First-principles data

HSE predicts that PtPdMnO$_6$ [P$\bar{3}$1c, no. 163] (spin-unpolarized) has a calculated electronic band gap of 0.00 eV.
vdW-DF3-opt1 predicts that Ag3CuSe2 [Ibam] (remark: doubtful: it includes the strain energy of another functional's geometry) has an E$_f$ of 0.00 eV per atom.
GGA-PBEsol gives perovskite potassium tantalate a ν$_{VRH}$ of 0.238, a longitudinal sound speed in the polycrystalline material of 7.301 km s⁻¹, a polycrystalline transverse sound velocity of 4.280 km s⁻¹ and a Debye temperature Θ$_D$ from the average sound velocity of 606.2 K. As measured, KTaO3 (Pm-3m) has a Poisson's ratio of 0.27 and a Debye temperature of 311 K (single crystal).
TASK gives AgKC$_2$N$_2$ [R$\bar{3}$m, no. 166] (under uniaxial strain of -3% in the [1$\bar{1}$00] direction, other dimensions fixed) (remark: doubtful) a hole effective mass (harmonic mean over directions) of 3.288 mₑ.
GGA-PBEsol predicts that ilmenite-type MgGeO3 [R-3] (-1.5% uniaxial strain along [1-100]) has a mean atomic volume of 9.7 A^3/atom. When unstrained MgGeO3 (R-3) is measured, the volume is 9.67 Å³/atom (diffraction).
rev-vdW-DF2 predicts that ReSSe [Pm, no. 6] has a mean atomic volume of 19.2 A^3/atom.
rev-vdW-DF2 gives AlBN$_2$ [P$\bar{6}$m2, no. 187] a calculated electronic band gap of 2.32 eV.
GGA-PBEsol gives Cu2Sb-type manganese aluminum germanide [P4/nmm, no. 129] (+1% axial strain in the [100] direction) a unit cell dimension c of 5.820 Å, a ρ of 5.932 g/cm3, an average nearest-neighbor distance of 2.500 Å, a shortest center-to-vertex distance in the Ge coordination polyhedron of 2.491 Å, a longest center-to-vertex distance in the Ge coordination polyhedron of 2.729 Å and a mean ε$_{trans}$ of -0.351 %. When unstrained MnAlGe (P4/nmm) is measured, c = 5.933 Å. When unstrained MnAlGe (tetragonal, P4/nmm) is measured, the density is 5.65 g/cm³.
GGA-PBEsol gives CdMg2ZnTe4 [Pmm2] an average electron effective mass of 0.12 mₑ.
WC predicts that AgTi [Pm$\bar{3}$m, no. 221] has an electronic DOS in a window of about ±0.2 eV centered on the Fermi energy of 0.939 states/eV per atom, an average electron speed at the Fermi level of 2.837 10⁵ m/s, a spin polarization near E$_F$ of 0.56 % and a maximum local spin moment of 0.602 μB.
r²SCAN predicts that Co$_2$Ti$_4$ScY [Pm, no. 6] has a shortest center-to-vertex distance in the Ti coordination polyhedron of 2.388 Å and a longest center-to-vertex distance in the Ti coordination polyhedron of 2.417 Å.
rSCAN predicts that Ge$_5$C$_7$ [Cm, no. 8] has an electronic DOS in a window of about ±0.4 eV centered on the Fermi energy of 0.165 states/eV per atom.
r²SCAN predicts that Co2FeSi [Fm-3m] (+3% uniaxial strain along [111], other dimensions held) has an electronic DOS in a window of about ±0.2 eV centered on the Fermi energy of 0.142 states/eV per atom, a spin polarization near E$_F$ of 93.70 % and a maximum local spin moment of 3.203 μB. In experiments on unstrained Co2FeSi (L2_1 full Heusler, Fm-3m), the ordered moment is 2.6 μB (for Fe, 300 K, XMCD at L2).
PET-OMat-S (machine-learned potential) predicts that In4Ga3P5Sb2 [R3m] (remark: without LO-TO splitting) has a highest Γ-point phonon frequency of 239 1/cm.
SevenNet-0 (machine-learned potential) gives PtTa$_8$ [I4/mmm, no. 139] an E$_f$ of -0.21 eV per atom.
WC gives PtAg3 [Pm-3m] an electronic DOS in a window of about ±0.2 eV centered on the Fermi energy of 0.293 states/eV per atom and an average electron speed at the Fermi level of 8.296 10⁵ m/s.
GGA-PBEsol gives CrV$_6$Ge [Pm$\bar{3}$, no. 200] (under uniaxial strain of +2.4% in the [001] direction, other dimensions fixed) an electronic DOS in a window of about ±0.2 eV centered on the Fermi energy of 0.878 states/eV per atom, an E(ε) − E(0) of 7.559 meV per atom and a uniaxial stress (tension positive) of 7.869 GPa.
PET-OMAD-S (machine-learned potential) gives InIrTcTa [P4$_2$/mmc, no. 131] a single-crystal elastic constant C44 of 113.6 GPa, a ν$_{VRH}$ of 0.313, a longitudinal sound speed in the polycrystalline material of 4.917 km s⁻¹, a polycrystalline transverse sound velocity of 2.568 km s⁻¹ and a Debye temperature Θ$_D$ from the average sound velocity of 339.2 K.
MACE-MPA-0 (machine-learned potential) predicts that Hf$_2$WVC$_4$ [R$\bar{3}$m, no. 166] has an incompressibility of 316 GPa.
r2SCAN+rVV10 gives SnC$_2$N$_2$Te$_2$ [P$\bar{1}$, no. 2] a ρ of 4.206 g/cm3, an average nearest-neighbor distance of 1.562 Å, a cell parameter a of 5.166 Å, a b-axis lattice constant of 6.044 Å, a unit cell dimension c of 11.02 Å and a mean radius of the first coordination shell around the tellurium site of 2.011 Å.
PBEsol+SOC gives SnFe$_3$U$_2$ [P6$_3$/mmc, no. 194] (remark: doubtful) a net spin moment of 0.36 μB/atom.
HSE03 gives SnPb$_3$S$_4$ [C2/c, no. 15] a calculated direct gap E$_g$,dir of 0.402 eV.
HSE predicts that Mg$_4$Ca$_4$Si$_3$Ge [I4mm, no. 107] (+1% biaxial strain parallel to (001)) has a calculated electronic band gap of 0.49 eV.
HISS predicts that Al$_2$Ir$_2$FeMnNb$_2$ [P$\bar{4}$m2, no. 115] (+0.75% biaxial strain parallel to (001)) (remark: doubtful: the cells may be in different spin or electronic states, so their differences needn't come from the stated change) has a calculated electronic band gap of 0.00 eV.
HSE12s gives RuSc$_2$Mg [P4/mmm, no. 123] an incompressibility of 74 GPa.
r²SCAN predicts that CaIn$_2$O$_4$ (calcium indate) [Fd$\bar{3}$m, no. 227] has a ν$_{VRH}$ of 0.365, a longitudinal sound speed in the polycrystalline material of 5.871 km s⁻¹, a polycrystalline transverse sound velocity of 2.703 km s⁻¹ and a Debye temperature Θ$_D$ from the average sound velocity of 372.9 K.
PET-OMat-S (machine-learned potential) gives ZnCo$_2$Gd$_3$ [P4/mmm, no. 123] a Hill shear modulus of 29.70 GPa, a polycrystalline Young's modulus (Hill) of 76.12 GPa, a single-crystal elastic constant C11 of 104.6 GPa, a single-crystal elastic constant C12 of 29.54 GPa, a single-crystal elastic constant C13 of 40.18 GPa and a single-crystal elastic constant C33 of 93.48 GPa.
r²SCAN gives Hf2FeCo6 [C2/m] a net spin moment of 1.16 μB/atom.
HSE gives CoNaC$_4$O$_4$ [I$\bar{4}$m2, no. 119] a calculated direct gap E$_g$,dir of 4.962 eV.
GGA-PBEsol predicts that K2PdSe2 [Cmc21] has an average electron effective mass of 0.60 mₑ.
r²SCAN predicts that GeO$_2$ (germanium dioxide) [C2/m, no. 12] has a mean atomic volume of 21.5 A^3/atom. When GeO2 (P42/mnm) is measured, the volume is 9.22 Å³/atom (diffraction).
GGA-PBEsol gives Sc$_2$SiSe [Cmcm, no. 63] a mean atomic volume of 18.6 A^3/atom.